First-principles data

Compound	Symmetry	Case	Functional	Remark	Result	experiment
tetragonal CdZn2O3	I-4m2, tetragonal	-0.75% isotropic strain within the (001) plane	PET-MAD-S 1.6+D3(BJ) (machine-learned potential)	-	strain energy E_s 0.329 meV/atom; direction-averaged in-plane stress σ_ip (positive for tension) -0.545 GPa	-
tetragonal Li2SrNb2O7	I4/mmm, tetragonal	-1% isotropic strain within the (001) plane	PET-OMat-S (machine-learned potential)	-	V/N 12.3 Å3/atom	unstrained Li2SrNb2O7 (I4/mmm): volume = 11.76 Å³/atom (diffraction)
tetragonal ZrVC2	P4/mmm, tetragonal	-	SevenNet-l3i5 (machine-learned potential)	-	C44 120.3 GPa; Poisson's ratio (Voigt–Reuss–Hill average) 0.229; polycrystalline longitudinal sound velocity 8.484 km s⁻¹; aggregate shear-wave velocity V_S 5.029 km s⁻¹; Debye temperature derived from elastic moduli 739.4 K	-
orthorhombic WMo2Si6	C222, orthorhombic	-1.5% isotropic strain within the (010) plane	SevenNet-0 (machine-learned potential)	-	strain energy E_s 4.107 meV/atom; direction-averaged in-plane stress σ_ip (positive for tension) -3.262 GPa	-
orthorhombic HfZr2TiO8	C222, orthorhombic	+3% shear deformation between [010] and [100]	DFT-PBEsol	-	strain energy E_s 0.925 meV/atom; τ 0.768 GPa	-
monoclinic MgCd2Ca2HgO6	Cm, monoclinic	-	DFT-PBEsol	doubtful	harmonic mean of the directional hole effective masses 1.746 mₑ	-
tetragonal NdSH	P4/nmm, tetragonal	-	SevenNet-0 (machine-learned potential)	-	compression modulus 90 GPa	-
galena (PbS)	Fm-3m, cubic	initial space group R3m	DFT-PBE	-	G_VRH 31.17 GPa; Young's modulus (Voigt–Reuss–Hill average) 78.66 GPa; C11 130.9 GPa; C12 17.16 GPa; C44 20.34 GPa	shear modulus = 32.6 GPa (galena, isotropic mean value for mineral), Young's modulus = 84 GPa (cubic, polycrystal, 293 K, isotropic average from single-crystal data), C11 = 126.1 GPa (rock salt, 300 K), C12 = 29.8 GPa (cubic), C44 = 24.8 GPa (galena, single crystal, 298 K)
MnZnS2	Cm	-	DFT-PBE	-	V/N 20.6 Å3/atom	-
tetragonal MnCo4Ni3	P-4m2, tetragonal	-1.5% isotropic strain within the (100) plane	DFT-PBEsol	-	N(E) within ~0.2 eV of E_F 0.975 states/eV per atom; spin polarization near the Fermi level -22.42 %; maximum atom-resolved spin moment 2.946 μB; strain energy E_s 4.301 meV/atom; direction-averaged in-plane stress σ_ip (positive for tension) -4.420 GPa	-
wurtzite ZnS	P63mc, hexagonal	+2.4% axial strain in the [11-20] direction	DFT-PBEsol	-	strain averaged over the two transverse directions -0.721 %	-
tetragonal Rb2BrCl	P4/mmm, tetragonal	constrained to the Cs2BrCl lattice	r2SCAN+rVV10	-	calculated smallest direct gap 4.717 eV	-
tetragonal SnGeC14	P-4m2, tetragonal	-	GFN1-xTB (tight binding)	-	harmonic mean of the directional hole effective masses 0.513 mₑ; G_VRH 227.9 GPa; Young's modulus (Voigt–Reuss–Hill average) 567.4 GPa; C11 704.0 GPa; C12 158.2 GPa	-
orthorhombic NbSi3C2Ge2	Amm2, orthorhombic	10 GPa	DFT-PBEsol	-	V/N 14.6 Å3/atom	-
3R-CaSi2	-	-	DFT-r2SCAN	-	N(E) within ~0.2 eV of E_F 0.190 states/eV per atom; Fermi-surface average of v_F 4.012 10⁵ m/s	-
tetragonal PtZnO2	P4/nmm, tetragonal	-2.25% isotropic strain within the (001) plane	rev-vdW-DF2	doubtful	harmonic mean of the directional hole effective masses 0.376 mₑ; strain energy E_s 21.13 meV/atom	-
monoclinic Ti3SiO8	C2/m, monoclinic	+2% isotropic strain within the (001) plane	DFT-PBE	-	calculated band gap 1.41 eV	-
orthorhombic MgZnO2	Pmn21, orthorhombic	-	rigid-ion Morse (force field)	-	V/N 11.8 Å3/atom	-
orthorhombic TaWN2	Imm2, orthorhombic	-	DFT-PBE	-	formation energy -0.64 eV atom⁻¹	-
Ba2ZrTiO6	Amm2	+1.5% biaxial strain in the (001) plane	DFT-PBEsol	-	longest Ba bond length in the first coordination shell 3.027 Å; out-of-plane strain normal to (001) -0.982 %	-
Ge5SiN8	R-3m	+2.25% biaxial strain in the (11-20) plane, other dimensions held	PET-MAD-S 1.6+D3(BJ) (machine-learned potential)	-	strain energy E_s 18.18 meV/atom; direction-averaged in-plane stress σ_ip (positive for tension) 12.90 GPa	-
hexagonal TaW2N3	P-6m2, hexagonal	+1% isotropic strain within the (0001) plane	DFT-PBE	-	out-of-plane strain normal to (0001) -0.661 %	-
hexagonal Rb5CuSe3	P-62m, hexagonal	+2% isotropic strain within the (11-20) plane	DFT-PBE	-	strain energy E_s 1.679 meV/atom; direction-averaged in-plane stress σ_ip (positive for tension) 0.318 GPa	-
hexagonal TiSiC2	P63mc, hexagonal	constrained to the NbSiC2 lattice	DFT-PBE	-	average distance from each atom to its closest neighbor 1.968 Å; ⟨d_NN⟩ (Ti site, 4-fold coordination) 2.065 Å	-
NbP	P63mc	-	PET-OMAD-S (machine-learned potential)	-	V/N 18.8 Å3/atom	-
rhombohedral MgCaO2	R-3m, rhombohedral	+2% isotropic strain within the (11-20) plane	PBE+D3	-	effective mass of electrons 0.37 mₑ	-
monoclinic PtPdSe4	P21/c, monoclinic	+0.5% isotropic strain within the (001) plane	optB88-vdW	-	V/N 23.5 Å3/atom	-
W	-	-	rSCAN	-	V/N 15.7 Å3/atom	volume = 15.85 Å³/atom (298 K, diffraction)
tetragonal Pb3Zr2O7	I4/mmm, tetragonal	-	DFT-r2SCAN	-	formation energy -2.38 eV atom⁻¹	-
Pt2RuNiSi4	Pm	-	MACE-MPA-0 (machine-learned potential)	-	formation energy -0.63 eV atom⁻¹	-
monoclinic SnGeGaSb3Te8	Pm, monoclinic	-	DFT-r2SCAN	-	V/N 31.1 Å3/atom	-
3C-SiC	-	+2% biaxial strain parallel to (111), zero out-of-plane strain	DFT-HSE06	-	calculated smallest direct gap 5.647 eV	unstrained SiC (cubic, F-43m): smallest direct gap = 6.0 eV (300 K)